First-principles data

formula	symmetry	case	method	V/N [Å³/atom]	expt.
VSi3C4	P3m1	-	MACE-MPA-0 (machine-learned potential)	10.8	-
ScAlO₃	R3m, rhombohedral	-	GGA-PBEsol	10.1	ScAlO3 (Pnma): volume 9.30 Å³/atom (293 K, diffraction)
KLaRu₂O₆	Amm2, orthorhombic	+4.5% (001) biaxial strain	r²SCAN+rVV10	12.6	-
Pt₃ZnO₆	Cmmm, orthorhombic	uniaxially strained by +1.5% along [100]	r²SCAN	11.4	-
KInSe₂	I4̄2d, tetragonal	-2% (001) biaxial strain	PET-OMat-S (machine-learned potential)	34.8	unstrained KInSe2 (C2/c): volume 31.17 Å³/atom (diffraction)
Al₃As₂Sb	P3m1, trigonal	uniaxially strained by -1.5% along [11̄00]	SevenNet-l3i5 (machine-learned potential)	25.5	-
cubic WO₃	-	-0.5% (001) biaxial strain	GGA-PBEsol	13.6	unstrained WO3 (P21/c): volume 13.22 Å³/atom (diffraction)
HfVO₄	Pmc2₁, orthorhombic	-	SevenNet-0 (machine-learned potential)	18.8	-
SrAl₂SnO₆	I4̄2m, tetragonal	-	MACE-MPA-0+D3(BJ) (machine-learned potential)	10.4	-
PbCd₄S₄Se	I4̄m2, tetragonal	+3% (100) biaxial strain	DFT-LDA	27.2	-
beta-PtO2	Pnnm	-	GGA-PBE	11.0	-
Au₂GeS₃	Cc, monoclinic	-	DFT-LDA	20.7	-